Calculated properties

| Compound | Symmetry | System | measured | Theory | Remark | Result |
|---|---|---|---|---|---|---|
| Sn3ZnO4 | No. 38 | 2D sheet, 2-layer slab | - | HISS | doubtful | ionization potential 4.77 eV |
| Cd4Hg4S5Te3 | No. 6 | arsenic at the tellurium position (site 1 of 3), 1 out of 6 | - | r²SCAN | doubtful: the moment doesn't fit the electron count, so bands are partly filled on this k-mesh | calculated electronic gap between occupied and empty levels 0.000 eV |
| ScCu2O4 | I41/a | neutral Sc vacancy, 28-atom cell | - | DFT-LDA | - | density of states N(E) averaged over approximately E_F ± 0.4 eV 0.328 states/eV per atom; M_tot per cell 0.002 Bohr magnetons; maximum atom-resolved spin moment 0.000 Bohr magnetons |
| Ga4Al2AsSb5 | C2 | - | - | PET-OMAD-S (machine-learned potential) | without LO-TO splitting | top zone-centre optical mode 324 cm-1 |
| Pt2CuZn | I4/mmm | neutral Pt vacancy, 32-atom cell | - | GGA-PBEsol | - | density of states N(E) averaged over approximately E_F ± 0.4 eV 0.443 states/eV per atom |
| (11-20)-oriented MoRuGe surface | No. 187 | 4.2 Å slab | - | r²SCAN | - | density of states N(E) averaged over approximately E_F ± 0.2 eV 0.797 states/eV per atom |
| Ag3AuSe2 | No. 155 | - | Ag3AuSe2 (I4132): formation enthalpy -77.17 kJ/mol (powder, 298.15 K, EMF of solid-state galvanic cells) | GGA-PBEsol | - | formation enthalpy -0.02 eV atom⁻¹ |
| Fe3Pt2Ni5 | P2/m | - | - | r²SCAN | - | calculated band gap 0.00 eV |
| In3GaAl2As6 | No. 8 | - | - | HSE | - | calculated band gap 1.23 eV |
| Hg6TeS5 | No. 1 | - | - | GGA-PBEsol | - | atomic volume 24.7 Å3/atom |
| iron tetrachloride | No. 65 | neutral iron self-interstitial, 30 atoms/cell | - | r²SCAN | doubtful: the moment doesn't fit the electron count, so bands are partly filled on this k-mesh | M_tot per cell 4.845 Bohr magnetons; maximum atom-resolved spin moment 3.978 Bohr magnetons |
| Y2In4O9 | No. 8 | - | - | SevenNet-l3i5 (machine-learned potential) | - | aggregate shear-wave velocity V_S 2.235 km s⁻¹; Debye temperature (elastic) 317.7 K |
| Ca4AuSnN2 | Amm2 | (010) surface, 5.2 Å film | - | HSE | - | workfunction 3.04 eV |
| corundum-type V2O3 | R-3c | (11-20) surface, 7.2 Å film | - | r2SCAN+D3(BJ)-ATM | - | net magnetization 0.80 μ_B/atom |
| Ba3Sc2BiO9 | P-3m1 | neutral C interstitial, 30-atom cell, from the pure elements | - | GGA-PBEsol | doubtful | formation energy E_f -2.41 eV |
| (100)-oriented anti-Ruddlesden-Popper Na4OI2 surface | - | 11.6 Å slab | - | HSE | - | E_surf 0.26 J m⁻² |
| Mn7RuN8 | Fmmm | close pair | - | r²SCAN | not the ground state | minimum distance between the two ruthenium atoms 3.110 Å |
| GaPbIO6 | No. 149 | - | - | r²SCAN | - | atomic volume 13.9 Å3/atom |
| Ge3Si2C3 | Fmm2 | neutral C-on-Ge antisite (next to 2 Ge and 2 Si), 40-atom cell | - | DD-RSH-CAM | - | calculated maximum bandgap in the neighbourhood of the Fermi energy 1.049 eV; calculated electronic gap between occupied and empty levels 1.049 eV |
| molybdenum monoarsenide | No. 156 | silicon at the arsenic position, 1 out of 18 | - | GGA-PBEsol | - | density of states N(E) averaged over approximately E_F ± 0.4 eV 0.475 states/eV per atom |
| ScCuO2 | - | (11-20) film, about 10 Å thick, with Y for the outermost Sc | - | HSEsol | - | ionization potential 3.99 eV |
| (100)-oriented WRu3 surface | No. 139 | 9.5 Å slab | - | optB86b-vdW | - | density of states N(E) averaged over approximately E_F ± 0.2 eV 1.021 states/eV per atom |
| ScFeGe | No. 129 | neutral scandium-on-germanium antisite defect, 24 atoms/cell | - | HSE | - | density of states N(E) averaged over approximately E_F ± 0.4 eV 0.409 states/eV per atom; spin polarization ratio near the Fermi energy -17.41 %; M_tot per cell 20.31 Bohr magnetons; maximum atom-resolved spin moment 3.063 Bohr magnetons |
| (11-20)-oriented SrMg5P4 surface | No. 164 | 4.2 Å slab | - | HSE | - | calculated band gap 2.05 eV |
| Cd2Zn6Se5STe2 | Cm | - | - | GGA-PBEsol | - | atomic volume 24.7 Å3/atom |
| YPdZn4 | No. 216 | copper at the palladium position, 1 out of 4 | - | HSE | - | density of states N(E) averaged over approximately E_F ± 0.4 eV 0.416 states/eV per atom |
| TaNb5C3 | No. 146 | neutral tantalum vacancy defect, 36-atom cell, chemical potentials of the pure elements | - | HSE | doubtful: it includes the strain energy of another functional's geometry | formation energy E_f 5.92 eV |
| AuSbTe | No. 15 | - | - | HSE | - | calculated band gap 0.79 eV |
| (10-10)-oriented MgLaPd2Ge2 surface | No. 164 | 15.0 Å slab | - | r2SCAN+SOC | - | density of states N(E) averaged over approximately E_F ± 0.2 eV 0.523 states/eV per atom |
| (110)-oriented TaNbMo2 surface | No. 123 | 6.8 Å slab | - | r²SCAN | - | E_surf 2.93 J m⁻² |
| Pb2CdSeTe2 | No. 156 | antimony at the tellurium position (next to 6 Pb), 1 out of 8 | - | HSE | - | calculated maximum bandgap in the neighbourhood of the Fermi energy 0.506 eV; calculated electronic gap between occupied and empty levels 0.000 eV |
| (110)-oriented TaPtZn2 surface | No. 99 | 6.0 Å slab | - | HSE | - | density of states N(E) averaged over approximately E_F ± 0.2 eV 0.384 states/eV per atom |